First-principles data

Compound; Space group; Case; experimental value; Theory; Net moment [μB per atom]
TiCoO2Br2; -; 2D sheet, +2% uniaxial strain in its plane, at right angles to a shortest lattice vector, other dimensions held; -; DFT-PBEsol; 0.49
Ti2TaCo6Al3; Pmm2; -; -; optB86b-vdW; 0.03
AgNi; R-3m; at 1.5 GPa; -; DFT-PBE; 0.17
Na2MnNiO4; I-4m2; -2.4% biaxial strain in the (100) plane; -; DFT-PBE; 0.41
WNbCo6; P-6m2; -; -; DFT-PBE; 0.22
MnZnTe2; Pmmm; -; -; DFT-HSE06; 0.00
Ni6CoMn; P4/mmm; -; -; vdW-DF-C09; 1.07
PdFe; R-3m; -3% biaxial strain in the (0001) plane; unstrained PdFe (alloy, Fm-3m): saturation moment per atom 1.685 μB (magnetic induction); DFT-PBE; 1.56
Ni3Co2RuSi3; Amm2; on the lattice of RuPd2Ni3Si3; -; DFT-PBE; 0.20
Al5Co3Ni2; P-6m2; -; -; DFT (LDA); 0.54
PtNi; P2; +1.6% uniaxial strain along [001]; unstrained PtNi (disordered, Fm-3m): saturation moment per atom 0.25 μB (disordered, vibrating sample magnetometer); DFT-PBE; 0.51
Ga2CuO4; Fd-3m; on the lattice of CuRh2O4; -; LDA+U; 0.14